Simulation summary

Sc3BeC4 (Immm) by r2SCAN meta-GGA → highest Γ-point phonon frequency without LO–TO splitting 1151 cm⁻¹, lowest optic-mode frequency ω_opt,min 181 cm⁻¹, root mean square phonon frequency ω_rms 490 cm⁻¹
rubidium germanium chloride (No. 198) by r2SCAN meta-GGA → highest Γ-point phonon frequency without LO–TO splitting 312 cm⁻¹, Raman shift of the strongest line from 120 to 400 cm⁻¹ 288 cm⁻¹, Raman scattering efficiency of the strongest peak in the 120–400 cm⁻¹ range 261.7 10⁻⁹ per cm and steradian, total Raman scattering efficiency in the 120–400 cm⁻¹ range (excluding LO modes) 789.3 10⁻⁹ per cm and steradian, peak area of the strongest Raman mode in the 120–400 cm⁻¹ region normalized to the area of the entire spectrum 26 %
SrPd2P2 (No. 139) by r2SCAN meta-GGA → highest Γ-point phonon frequency without LO–TO splitting 365 cm⁻¹, lowest optic-mode frequency ω_opt,min 78 cm⁻¹, frequency of Sr vibrating in phase with its periodic images 132 cm⁻¹
SnCl2·H2O (No. 62), window: 120 400 by r2SCAN meta-GGA → highest Γ-point phonon frequency without LO–TO splitting 3716 cm⁻¹
LiPdH2 (No. 166) by r2SCAN meta-GGA → highest Γ-point phonon frequency without LO–TO splitting 1050 cm⁻¹, lowest optic-mode frequency ω_opt,min 221 cm⁻¹, frequency of H vibrating in phase with its periodic images 655 cm⁻¹
TiTaH3 (No. 65) by r2SCAN meta-GGA → highest Γ-point phonon frequency without LO–TO splitting 1434 cm⁻¹, lowest optic-mode frequency ω_opt,min 141 cm⁻¹, frequency of H vibrating in phase with its periodic images 1293 cm⁻¹
SrMg5Sn3 (No. 63) by r2SCAN meta-GGA → highest Γ-point phonon frequency without LO–TO splitting 309 cm⁻¹, lowest optic-mode frequency ω_opt,min 50 cm⁻¹, frequency of Sr vibrating in phase with its periodic images 77 cm⁻¹
OsBe2 (No. 194) by r2SCAN meta-GGA → highest Γ-point phonon frequency without LO–TO splitting 781 cm⁻¹, lowest optic-mode frequency ω_opt,min 109 cm⁻¹, root mean square phonon frequency ω_rms 446 cm⁻¹
KHf3Bi5 (No. 193) by r2SCAN+rVV10 → highest Γ-point phonon frequency without LO–TO splitting 229 cm⁻¹, lowest optic-mode frequency ω_opt,min 28 cm⁻¹, frequency of K vibrating in phase with its periodic images 191 cm⁻¹
ScNi4In (No. 216) by r2SCAN+rVV10 → highest Γ-point phonon frequency without LO–TO splitting 349 cm⁻¹, lowest optic-mode frequency ω_opt,min 115 cm⁻¹, frequency of Sc vibrating in phase with its periodic images 212 cm⁻¹
Th2ScGa6 (P6/mmm) by r2SCAN meta-GGA → highest Γ-point phonon frequency without LO–TO splitting 296 cm⁻¹, lowest optic-mode frequency ω_opt,min 31 cm⁻¹, frequency of Sc vibrating in phase with its periodic images 134 cm⁻¹
potassium lutetium sulfide (No. 166) by r2SCAN meta-GGA → highest Γ-point phonon frequency without LO–TO splitting 286 cm⁻¹, frequency ω of the phonon with the highest Raman intensity 220 cm⁻¹, scattering efficiency S of the strongest band at Raman shifts above 50 cm⁻¹ 146.9 10⁻⁹ per cm and steradian, Raman efficiency summed over all non-longitudinal modes above 50 cm⁻¹ 170.9 10⁻⁹ per cm and steradian, integrated intensity of the dominant Raman line normalised to the sum over all lines above 50 cm⁻¹ (LO lines excluded) 86 % [measured: highest zone-centre phonon = 287 cm⁻¹ (single crystal, 300 K, Raman)]
potassium trichlorostannate (No. 62) by r2SCAN+rVV10 → highest Γ-point phonon frequency without LO–TO splitting 294 cm⁻¹
BiAl2Se4 (No. 126) by r2SCAN+rVV10 → highest Γ-point phonon frequency without LO–TO splitting 449 cm⁻¹, Raman shift of the strongest line from 120 to 400 cm⁻¹ 128 cm⁻¹, Raman scattering efficiency of the strongest peak in the 120–400 cm⁻¹ range 2391.0 10⁻⁹ per cm and steradian, total Raman scattering efficiency in the 120–400 cm⁻¹ range (excluding LO modes) 4044.1 10⁻⁹ per cm and steradian, peak area of the strongest Raman mode in the 120–400 cm⁻¹ region normalized to the area of the entire spectrum 37 %
BaCu2As4 (No. 139) by r2SCAN meta-GGA → highest Γ-point phonon frequency without LO–TO splitting 262 cm⁻¹, lowest optic-mode frequency ω_opt,min 46 cm⁻¹, frequency of Ba vibrating in phase with its periodic images 51 cm⁻¹
matlockite-type barium hydride bromide by r2SCAN+rVV10 → highest Γ-point phonon frequency without LO–TO splitting 873 cm⁻¹, position of the strongest IR band 730 cm⁻¹, IR intensity ratio I_max/ΣI 68 %, band strength A of the most intense infrared absorption 2383 km/mol per formula unit, volume-normalized sum of all IR mode intensities 46.81 km/mol per Å³
potassium graphite (No. 191) by r2SCAN meta-GGA → highest Γ-point phonon frequency without LO–TO splitting 1349 cm⁻¹, lowest optic-mode frequency ω_opt,min 77 cm⁻¹, root mean square phonon frequency ω_rms 911 cm⁻¹ [measured: KC8 (stage-1 graphite intercalation compound, Fddd): highest zone-centre phonon = 1510 cm⁻¹ (300 K, Raman spectroscopy)]
Hf6Be15B8 (No. 225) by r2SCAN meta-GGA → highest Γ-point phonon frequency without LO–TO splitting 719 cm⁻¹, lowest optic-mode frequency ω_opt,min 42 cm⁻¹, root mean square phonon frequency ω_rms 482 cm⁻¹
fluorite-type rhodium dihydride by r2SCAN+rVV10 → highest Γ-point phonon frequency without LO–TO splitting 1057 cm⁻¹, lowest optic-mode frequency ω_opt,min 427 cm⁻¹, frequency of H vibrating in phase with its periodic images 805 cm⁻¹
Ta4N5 (No. 87) by r2SCAN meta-GGA → highest Γ-point phonon frequency without LO–TO splitting 692 cm⁻¹, lowest optic-mode frequency ω_opt,min 107 cm⁻¹, root mean square phonon frequency ω_rms 423 cm⁻¹
LiV2Os (No. 216) by r2SCAN meta-GGA → highest Γ-point phonon frequency without LO–TO splitting 508 cm⁻¹, lowest optic-mode frequency ω_opt,min 154 cm⁻¹, root mean square phonon frequency ω_rms 292 cm⁻¹
NaMo3Te3 (No. 176) by r2SCAN+rVV10 → highest Γ-point phonon frequency without LO–TO splitting 279 cm⁻¹, lowest optic-mode frequency ω_opt,min 39 cm⁻¹, frequency of Na vibrating in phase with its periodic images 99 cm⁻¹
Hf2TaNiH4 (No. 123) by r2SCAN meta-GGA → highest Γ-point phonon frequency without LO–TO splitting 1387 cm⁻¹, lowest optic-mode frequency ω_opt,min 69 cm⁻¹, frequency of H vibrating in phase with its periodic images 1214 cm⁻¹
L-antimony(III) oxyfluoride by r2SCAN+rVV10 → highest Γ-point phonon frequency without LO–TO splitting 639 cm⁻¹
Li3TlP (No. 164) by r2SCAN meta-GGA → highest Γ-point phonon frequency without LO–TO splitting 506 cm⁻¹, lowest optic-mode frequency ω_opt,min 15 cm⁻¹, root mean square phonon frequency ω_rms 285 cm⁻¹
LiCaPdH3 (No. 194) by r2SCAN meta-GGA → highest Γ-point phonon frequency without LO–TO splitting 1724 cm⁻¹, position of the strongest IR band 1525 cm⁻¹, IR intensity ratio I_max/ΣI 38 %, band strength A of the most intense infrared absorption 1598 km/mol per formula unit, volume-normalized sum of all IR mode intensities 60.08 km/mol per Å³
CaAl2Si2 (P-3m1) by r2SCAN meta-GGA → highest Γ-point phonon frequency without LO–TO splitting 383 cm⁻¹, lowest optic-mode frequency ω_opt,min 127 cm⁻¹, frequency of Ca vibrating in phase with its periodic images 163 cm⁻¹
AlTeBr (No. 29) by r2SCAN+rVV10 → highest Γ-point phonon frequency without LO–TO splitting 412 cm⁻¹, Raman shift of the strongest line from 120 to 400 cm⁻¹ 125 cm⁻¹, Raman scattering efficiency of the strongest peak in the 120–400 cm⁻¹ range 1236.1 10⁻⁹ per cm and steradian, total Raman scattering efficiency in the 120–400 cm⁻¹ range (excluding LO modes) 1312.8 10⁻⁹ per cm and steradian, peak area of the strongest Raman mode in the 120–400 cm⁻¹ region normalized to the area of the entire spectrum 55 %
SiOF2 (No. 62) by r2SCAN+rVV10 → highest Γ-point phonon frequency without LO–TO splitting 1240 cm⁻¹, frequency ω of the phonon with the highest Raman intensity 505 cm⁻¹, scattering efficiency S of the strongest band at Raman shifts above 50 cm⁻¹ 19.4 10⁻⁹ per cm and steradian, Raman efficiency summed over all non-longitudinal modes above 50 cm⁻¹ 50.5 10⁻⁹ per cm and steradian, integrated intensity of the dominant Raman line normalised to the sum over all lines above 50 cm⁻¹ (LO lines excluded) 38 %
arsine (No. 160) by r2SCAN meta-GGA → highest Γ-point phonon frequency without LO–TO splitting 2194 cm⁻¹, lowest optic-mode frequency ω_opt,min -89 cm⁻¹
Cs2GeCl2F4 (No. 139) by r2SCAN+rVV10 → highest Γ-point phonon frequency without LO–TO splitting 580 cm⁻¹, Raman shift of the strongest line from 120 to 400 cm⁻¹ 263 cm⁻¹, Raman scattering efficiency of the strongest peak in the 120–400 cm⁻¹ range 62.8 10⁻⁹ per cm and steradian, total Raman scattering efficiency in the 120–400 cm⁻¹ range (excluding LO modes) 79.6 10⁻⁹ per cm and steradian, peak area of the strongest Raman mode in the 120–400 cm⁻¹ region normalized to the area of the entire spectrum 43 %
SnF3 (No. 148) by r2SCAN+rVV10 → highest Γ-point phonon frequency without LO–TO splitting 559 cm⁻¹, Raman shift of the strongest line from 120 to 400 cm⁻¹ 247 cm⁻¹, Raman scattering efficiency of the strongest peak in the 120–400 cm⁻¹ range 44.1 10⁻⁹ per cm and steradian, total Raman scattering efficiency in the 120–400 cm⁻¹ range (excluding LO modes) 88.8 10⁻⁹ per cm and steradian, peak area of the strongest Raman mode in the 120–400 cm⁻¹ region normalized to the area of the entire spectrum 7 %